With PET-OMAD-S (machine-learned potential), we obtain for a neutral Se-on-Ta antisite in WTaS<sub>2</sub>Se<sub>2</sub> (P3m1, trigonal) (24-atom cell, from the pure elements) (remark: doubtful: it includes the strain energy of another functional's geometry) an energy of formation of 4.61 eV. Calculations on the AgO (101) surface (P4<sub>2</sub>/mmc, tetragonal) (8.3 Å film) with MACE-MPA-0 (machine-learned potential) yield a surface energy per unit area of 0.40 J m⁻². Calculations on a neutral vacancy on the Ge sublattice in TiGeO<sub>4</sub> (I4<sub>1</sub>/a, tetragonal) (24-atom cell) with HSE06 yield a calculated E<sub>LUMO</sub> − E<sub>HOMO</sub> of 1.596 eV, a cell spin magnetic moment of 4 Bohr magnetons and a largest local magnetic moment (spin contribution) of 0.713 Bohr magnetons. With r2SCAN, we obtain for a sheet of AsSbSeTe<sub>2</sub> (R3m, rhombohedral) (3 layers) a calculated direct band gap of 0.548 eV. With PET-OMat-S (machine-learned potential), we obtain for a neutral P-on-B antisite (site 3 of 5) in B<sub>5</sub>N<sub>2</sub>P<sub>2</sub>As (Cm, monoclinic) (40-atom cell, from the pure elements) an energy of formation of 1.93 eV. With r2SCAN, we obtain for Ru substituting for Al (site 5 of 6) in Al6P2AsSb3 (Pmm2) (1 in 24) (remark: doubtful) a cell spin magnetic moment of 1 Bohr magnetons. Calculations on the Cs<sub>2</sub>FI (11-20) surface (R-3m, rhombohedral) (9.6 Å film) with PBEsol yield an ionization energy of 4.76 eV. With PBEsol, we obtain for the Cd<sub>3</sub>SeTe<sub>2</sub> (010) surface (Imm2, orthorhombic) (6.7 Å film) a calculated band-gap energy of 1.49 eV. Calculations on the bcc Fe (001) surface (9.9 Å film) with LDA yield a near-Fermi-level density of states (DOS, window half-width ≈ 0.2 eV) of 1.207 states/eV per atom, a degree of spin polarisation around E<sub>F</sub> of -17.35 % and a largest local magnetic moment (spin contribution) of 3.050 Bohr magnetons. With PBE, we obtain for a neutral N interstitial in In5BN6 (Cm) (36-atom cell) a maximum atomic displacement in the host lattice of 0.803 Å. With PBEsol, we obtain for cotunnite-type CaH<sub>2</sub> (Pnma, orthorhombic) a calculated maximum gap around the Fermi energy of 2.824 eV and a calculated E<sub>LUMO</sub> − E<sub>HOMO</sub> of 2.824 eV. With LDA, we obtain for the ordered Sc<sub>0.6</sub>In<sub>0.4</sub>N (100) surface (C2/m, monoclinic) (18.4 Å film) a work function of 5.41 eV. Calculations on the ordered RuGa<sub>0.5</sub>Al<sub>0.5</sub> (110) surface (P4/mmm, tetragonal) (6.3 Å film) with PBE (remark: doubtful: it includes the strain energy of another functional's geometry) yield a surface energy per unit area of 2.00 J m⁻². With PBE, we obtain for ordered Ga<sub>1.5</sub>Al<sub>0.5</sub>O<sub>3</sub> (Cm, monoclinic) (remark: doubtful: it includes the strain energy of another functional's geometry) a ΔH<sub>f</sub> of -2.22 eV per atom. With PBEsol, we obtain for RhAg3 (Cmmm) a volume per atom of 15.7 Å^3/atom. Calculations on the (001) surface of Li4RhH4 (I4/m) (8.1 Å film) with PBEsol yield a near-Fermi-level density of states (DOS, window half-width ≈ 0.2 eV) of 0.178 states/eV per atom. Calculations on the WPb<sub>2</sub> (0001) surface (P6<sub>2</sub>22, hexagonal) (12.7 Å film) with PBE yield a mean nearest-neighbor separation of 2.909 Å, a slab thickness between the outermost nuclei of 10.77 Å and a separation of the closest pair of atoms of 2.721 Å. With PBE, we obtain for a sheet of ordered GeTe<sub>0.5</sub>Se<sub>0.5</sub> an EA of 3.38 eV. Calculations on a sheet of C (Fmmm, orthorhombic) (3 layers) with r²SCAN+rVV10 yield a mean nearest-neighbor separation of 1.418 Å, a distance between the outermost atomic planes of 6.768 Å and a mean interlayer d-spacing of 3.384 Å. Calculations on the ordered Ge<sub>0.75</sub>Si<sub>0.25</sub> (10-10) surface (P6<sub>3</sub>mc, hexagonal) (7.0 Å film, hydrogen-capped) with PBE yield an ionization energy of 4.60 eV. Calculations on a neutral Zn interstitial in CdZn3O4 (P3m1) (32-atom cell, from the pure elements) with PBE+D4 (remark: doubtful: it includes the strain energy of another functional's geometry) yield an energy of formation of 1.79 eV. With r2SCAN, we obtain for the NaHFCl (11-20) surface (R3m, rhombohedral) (8.1 Å film) a surface energy per unit area of 0.14 J m⁻². With r2SCAN, we obtain for Si<sub>4</sub>Ge<sub>3</sub>C (P-43m, cubic) a near-Fermi-level density of states (DOS, window half-width ≈ 0.4 eV) of 0.059 states/eV per atom. Calculations on a neutral W-on-Al antisite (next to 8 Al, 1 Ti and 3 W) in TiWAl<sub>6</sub> (C2/m, monoclinic) (24-atom cell) with r2SCAN yield a mean outward NN displacement Δr around the defect of -0.022 Å and a maximum atomic displacement in the host lattice of 0.073 Å. With LDA, we obtain for Al substituting for Sn in ZrSnS4 (P3m1) (1 in 4) (remark: doubtful) a cell spin magnetic moment of 0.002 Bohr magnetons and a largest local magnetic moment (spin contribution) of 0.000 Bohr magnetons. With PBEsol, we obtain for the ordered PtGe<sub>0.5</sub>Si<sub>0.5</sub> (100) surface (Pmn2<sub>1</sub>, orthorhombic) (5.4 Å film) a near-Fermi-level density of states (DOS, window half-width ≈ 0.2 eV) of 0.438 states/eV per atom. With HSEsol, we obtain for a sheet of BiSbSeTe<sub>2</sub> (P2<sub>1</sub>/m, monoclinic) (1 layer) an ionization energy of 5.54 eV. Calculations on the PdNi<sub>2</sub> (100) surface (Immm, orthorhombic) (4.0 Å film) with BLYP (remark: doubtful: it includes the strain energy of another functional's geometry) yield a surface energy per unit area of 1.60 J m⁻². As measured, bulk HfO2 (P21/c) has a band gap of 5.9 eV. Calculations on the baddeleyite-type HfO<sub>2</sub> (001) surface (7.9 Å film) with PW91 yield a calculated band-gap energy of 4.22 eV. With PET-OMat-S+D3(BJ) (machine-learned potential), we obtain for a neutral vacancy on the Hf sublattice (site 2 of 2) in ordered Hf<sub>0.75</sub>Zr<sub>0.25</sub>Se<sub>2</sub> (P-3m1, trigonal) (36-atom cell, from the pure elements) an energy of formation of 7.14 eV. Calculations on the ordered In<sub>0.5</sub>Al<sub>0.5</sub>As (10-10) surface (P-3m1, trigonal) (10.0 Å film) with PBEsol+D3(BJ) yield a work function of 5.11 eV. With PBE, we obtain for the (100) surface of Cu2Sb-type MnAlGe (P4/nmm) (5.8 Å film) a net magnetic moment μ of 0.76 μB/atom.